Simulation summary

DFT-r2SCAN gives Ir8Ru in I4/mmm, #139 a lattice constant a of 8.156 Å, a lattice constant c of 3.844 Å, a density of 21.28 g/cm³ and a mean distance to the nearest neighbour of 2.698 Å. DFT-HSE06 predicts that ordered MgS0.25Se0.5Te0.25 in Fmm2, #42 has a lattice constant a of 8.501 Å, a lattice constant b of 8.503 Å, a lattice constant c of 11.92 Å, a density of 3.198 g/cm³ and a mean distance to the nearest neighbour of 2.533 Å. HSE06+D3 gives C6H4N2O4 in P2_1/c, #14 (at 3 GPa) a lattice constant a of 5.401 Å, a lattice constant b of 5.260 Å, a lattice constant c of 11.26 Å, a density of 1.919 g/cm³, a mean distance to the nearest neighbour of 1.169 Å and a shortest distance from O to its first shell of neighbours of 1.220 Å. As measured, C6H4N2O4 (P21/c) has a = 5.684 Å (single crystal, single-crystal diffraction, on the paper's own axes). DFT-r2SCAN gives GaNOZn in Pca2_1, #29 (-3% uniaxial strain along [100]) a lattice constant a of 5.406 Å, a lattice constant b of 6.507 Å, a lattice constant c of 5.244 Å, a density of 5.946 g/cm³, a mean distance to the nearest neighbour of 1.928 Å and a shortest distance from Ga to its first shell of neighbours of 1.908 Å. DFT-r2SCAN gives alpha-PbO2 in Pbcn (+0.8% uniaxial strain along [001]) a lattice constant a of 5.033 Å, a lattice constant b of 5.955 Å, a lattice constant c of 5.533 Å, a density of 9.581 g/cm³, a mean distance to the nearest neighbour of 2.141 Å and a shortest distance from O to its first shell of neighbours of 2.141 Å. Experimentally, PbO2 (Pbcn) has a = 4.948, b = 5.951, c = 5.497 Å (diffraction, on the paper's own axes). Experimentally, unstrained PbO2 (α (columbite), Pbcn) has a density of 9.8 g/cm³ (X-ray). DFT-r2SCAN gives AlGaInN3 in Pmm2, #25 (Pmm2 order with 20% unlike pairs) a lattice constant a of 3.262 Å, a lattice constant b of 3.261 Å, a lattice constant c of 13.92 Å, a density of 5.686 g/cm³ and a mean distance to the nearest neighbour of 1.984 Å. DFT-PBEsol predicts that IrNi5 in P-62m, #189 (-0.75% biaxial strain in the (0001) plane) has a lattice constant a of 4.301 Å, a lattice constant c of 4.128 Å, a density of 12.20 g/cm³, a mean distance to the nearest neighbour of 2.479 Å, a shortest distance from Ni to its first shell of neighbours of 2.474 Å and a longest distance from Ni to its first shell of neighbours of 2.519 Å. DFT-r2SCAN gives ilmenite CdO3Ti (at 4 GPa) a lattice constant a of 5.232 Å, a lattice constant c of 14.74 Å, a density of 5.938 g/cm³, a mean distance to the nearest neighbour of 1.948 Å, a shortest distance from Cd to its first shell of neighbours of 2.210 Å and a longest distance from Cd to its first shell of neighbours of 2.399 Å. As measured, CdO3Ti (E2_2 (ilmenite type), R-3) at ambient pressure has a = 5.26, c = 14.94 Å. As measured, CdO3Ti (ilmenite, R-3) at ambient pressure has a density of 5.8 g/cm³. DFT-r2SCAN predicts that Pb2SnTiO6 in Fm-3m has a lattice constant a of 8.021 Å, a density of 8.713 g/cm³ and a mean distance to the nearest neighbour of 2.145 Å. DFT-r2SCAN gives Ti3V2Hf3 in Immm (at 12 GPa) a lattice constant a of 3.218 Å, a lattice constant b of 4.478 Å, a lattice constant c of 18.28 Å, a density of 9.845 g/cm³, a mean distance to the nearest neighbour of 2.642 Å and a shortest distance from Ti to its first shell of neighbours of 2.559 Å. DFT-r2SCAN predicts that FeMnNb in Imma, #74 has a lattice constant a of 4.672 Å, a lattice constant b of 4.851 Å, a lattice constant c of 6.711 Å, a density of 8.896 g/cm³, a mean distance to the nearest neighbour of 2.490 Å and a shortest distance from Mn to its first shell of neighbours of 2.336 Å. DFT-r2SCAN predicts that Au6MgPd in I4/mmm, #139 (-1.6% biaxial strain in the (001) plane) has a lattice constant a of 3.978 Å, a lattice constant c of 17.14 Å, a density of 16.07 g/cm³, a mean distance to the nearest neighbour of 2.814 Å, a shortest distance from Pd to its first shell of neighbours of 2.813 Å and a longest distance from Pd to its first shell of neighbours of 2.854 Å. DFT-PBEsol predicts that CePt2Zn3 in P6/mmm, #191 (-3% biaxial strain in the (0001) plane) has a lattice constant a of 5.105 Å, a lattice constant c of 4.405 Å, a density of 12.13 g/cm³, a mean distance to the nearest neighbour of 2.651 Å, a shortest distance from Zn to its first shell of neighbours of 2.553 Å and a longest distance from Zn to its first shell of neighbours of 2.650 Å. DFT-r2SCAN gives BaAg2CuF8 in I-4 (at 15 GPa) a lattice constant a of 5.754 Å, a lattice constant c of 8.647 Å, a density of 6.597 g/cm³, a mean distance to the nearest neighbour of 1.993 Å and a change in volume of -13.94 %. DFT-r2SCAN gives LaMnP2Ru in I-4m2, #119 a lattice constant a of 3.992 Å, a lattice constant c of 10.62 Å, a density of 7.003 g/cm³ and a mean distance to the nearest neighbour of 2.461 Å. DFT-r2SCAN predicts that alpha-O7Si2Y2 in P-1, #2 (-1% uniaxial strain along [001]) has a lattice constant a of 6.634 Å, a lattice constant b of 6.645 Å, a lattice constant c of 11.91 Å, a density of 4.391 g/cm³, a mean distance to the nearest neighbour of 1.732 Å and a shortest distance from Y to its first shell of neighbours of 2.184 Å. Experiment gives O7Si2Y2 (P-1) a = 6.586, b = 6.629, c = 12.027 Å (X-ray powder diffraction, on the paper's own axes). Experiment gives unstrained O7Si2Y2 (α, P-1) a density of 4.18 g/cm³ (theoretical (X-ray) density). DFT-r2SCAN predicts that Ba3Ir2O9Sr in P-3m1, #164 has a lattice constant a of 5.804 Å, a lattice constant c of 8.117 Å, a density of 7.208 g/cm³ and a mean distance to the nearest neighbour of 2.155 Å. DFT-r2SCAN gives VZr8 in I4/mmm, #139 (-1.5% biaxial strain in the (001) plane) a lattice constant a of 10.95 Å, a lattice constant c of 3.276 Å, a density of 6.606 g/cm³, a mean distance to the nearest neighbour of 2.963 Å, a shortest distance from Zr to its first shell of neighbours of 2.890 Å and a longest distance from Zr to its first shell of neighbours of 3.397 Å. DFT-PBEsol predicts that Fe5Ge2 in Ibam, #72 (-2% biaxial strain in the (001) plane) has a lattice constant a of 5.549 Å, a lattice constant b of 10.91 Å, a lattice constant c of 5.388 Å, a density of 8.641 g/cm³, a mean distance to the nearest neighbour of 2.407 Å and a shortest distance from Fe to its first shell of neighbours of 2.399 Å. DFT-r2SCAN gives InNa4S8ScY2 in C2/m, #12 a lattice constant a of 13.43 Å, a lattice constant b of 7.777 Å, a lattice constant c of 7.977 Å, a density of 3.300 g/cm³, a mean distance to the nearest neighbour of 2.714 Å and a β of the conventional cell of 124.0 °. DFT-r2SCAN predicts that Ge14PbSi in P3m1, #156 (at 3 GPa) has a lattice constant a of 3.986 Å, a lattice constant c of 26.40 Å, a density of 5.723 g/cm³, a mean distance to the nearest neighbour of 2.432 Å, a shortest distance from Pb to its first shell of neighbours of 2.592 Å and a longest distance from Pb to its first shell of neighbours of 2.686 Å. DFT-r2SCAN predicts that Hf2AlN in R3m has a lattice constant a of 3.164 Å, a lattice constant c of 21.56 Å, a density of 10.61 g/cm³ and a mean distance to the nearest neighbour of 2.404 Å. DFT-r2SCAN predicts that Cu2La2O5 in Pbam, #55 (+1.2% biaxial strain in the (001) plane) has a lattice constant a of 5.503 Å, a lattice constant b of 10.63 Å, a lattice constant c of 3.864 Å, a density of 7.126 g/cm³, a mean distance to the nearest neighbour of 2.041 Å and a shortest distance from Cu to its first shell of neighbours of 1.912 Å. Measurements on Cu2La2O5 (Pbam) find a = 5.549, b = 10.477, c = 3.88 Å (diffraction, on the paper's own axes). r²SCAN+D3(BJ) gives ordered Hf0.4Zr0.6Se0.8Te1.2 in Cm, #8 a lattice constant a of 24.19 Å, a lattice constant b of 3.886 Å, a lattice constant c of 9.449 Å, a density of 6.562 g/cm³, a mean distance to the nearest neighbour of 2.752 Å and a β of the conventional cell of 102.6 °.